Calculated properties

Q: What does AM05 give for trigonal intermetallic AuCu<sub>9</sub>Ga<sub>2</sub> in No. 156 (+1.6% equibiaxial strain in (0001)) (remark: doubtful)?
A: The density of states within about 0.4 eV of the Fermi level is 0.318 states/eV per atom.

Task: estimate the HSE result for rhombohedral barium aluminum hafnium oxide BaAl<sub>2</sub>HfO<sub>6</sub> in No. 155.
Answer: calculated smallest direct gap 4.763 eV

Task: estimate the rigid-ion Morse (force field) result for Mg4ZrTiO8 in C2/m.
Answer: volume 11.5 Å³/atom

Q: What does GGA-PBE give for rock-salt aluminum nitride (-1% equibiaxial strain in (111))?
A: The volume is 8.3 Å³/atom.
In experiments on unstrained AlN (P63mc), the volume is 10.43 Å³/atom (diffraction).

Task: estimate the AM05 result for tetragonal sodium copper scandium telluride NaCuSc<sub>2</sub>Te<sub>4</sub> in No. 123.
Answer: formation energy -0.75 eV/atom

Q: What does GGA-PBE give for zinc-blende aluminum phosphide (+0.8% equibiaxial strain in (110))?
A: The static dielectric constant is 10.5.
Experiment gives unstrained AlP (F-43m) a static permittivity of 9.8 (300 K).

Q: What does BLYP give for MgPb3Zn2Te6 in P3m1?
A: The formation energy is -0.52 eV/atom.

Q: What does MACE-MPA-0 (machine-learned potential) give for rhombohedral lithium tantalum niobium oxide Li<sub>2</sub>TaNbO<sub>6</sub> in No. 148?
A: The bulk modulus is 141 GPa.